Computed values

PdPtGe2 in Pmn21 by DFT-PBEsol => a 3.641 Å, unit-cell edge length b 5.731 Å, cell length c 6.139 Å, density ρ 11.59 g/cm3, ⟨dNN⟩ 2.485 Å, separation of the closest pair of atoms 2.480 Å
tetragonal YOCl in P4/nmm, (100) surface, 7.8 Å film by DFT-PBE => ⟨dNN⟩ 2.409 Å, slab thickness between the outermost nuclei 6.094 Å, separation of the closest pair of atoms 2.157 Å
HfS2Te in P2_1/m by r²SCAN+D3(BJ) => density of electronic states g(E) within roughly 0.4 eV on either side of the Fermi level 0.060 states/eV per atom
CdZn3O4 in P3m1, neutral O vacancy (site 3 of 8), 48-atom cell by DFT-r2SCAN => calculated widest gap in the density of states around EF 0.469 eV, calculated E_gap (HOMO-LUMO) 0.469 eV [experiment: CdZn3O4 (alloy, P63mc): band gap 2.46 eV (film, near-band-edge luminescence)]
6H-zinc(II) sulfide, (10-10) surface, 7.6 Å film by PBE+D4 => ionisation energy 5.06 eV [experiment: ZnS (phase not stated): ionisation energy 7.5 eV (photothreshold)]
ordered Mg0.5Zn0.5Se in R3m, neutral vacancy on the Se sublattice (next to 3 Mg and 1 Zn), 28-atom cell, from the pure elements by DFT-r2SCAN (remark: doubtful: it includes the strain energy of another functional's geometry) => E_f 4.04 eV
ordered InSe0.5S0.5, neutral vacancy on the S sublattice in a sheet, 36-atom cell, from the pure elements by DFT-PBEsol => E_f 2.42 eV
platinum(IV) sulfide in P-3m1, isolated sheet, 3 layers by DFT-HSE06 => ionisation energy 5.85 eV
S4SnTi in C2/m by optB88-vdW => calculated electronic band gap 0.00 eV
ordered LiTa0.5Nb0.5O3 in R3 by DFT-r2SCAN => calculated widest gap in the density of states around EF 4.067 eV, calculated E_gap (HOMO-LUMO) 4.067 eV
B4N3P in P-43m by DFT (LDA) => hole conductivity effective mass (directional harmonic mean) 0.422 m_e
FeB-type titanium monosilicide in Pnma, (010) surface, 9.1 Å film by DFT-PBE (remark: doubtful: it includes the strain energy of another functional's geometry) => surface energy σ 1.92 J/m^2
Bi2Te3 in R-3m, sheet, 1 layer by PBE+D4 => ionisation energy 4.57 eV [experiment: Bi2Te3 (R-3m): ionisation energy 5.3 eV (photoemission threshold)]
In8Te4Se3S, sheet by DFT-PBEsol => ⟨dNN⟩ 2.702 Å, vertical height h between the lowest and highest atoms 5.472 Å, a 8.236 Å, average nearest-neighbor distance around Se (CN = 3) 2.677 Å, average nearest-neighbor distance around S (CN = 3) 2.569 Å
3R-molybdenum(IV) telluride, isolated sheet, 3 layers by LDA (VWN) => calculated smallest direct gap 0.990 eV [experiment: bulk MoTe2 (P63/mmc): smallest direct gap 1.03 eV (room-temperature photoluminescence)]
Al3NP2 in Pm by TPSS (remark: doubtful) => hole conductivity effective mass (directional harmonic mean) 0.414 m_e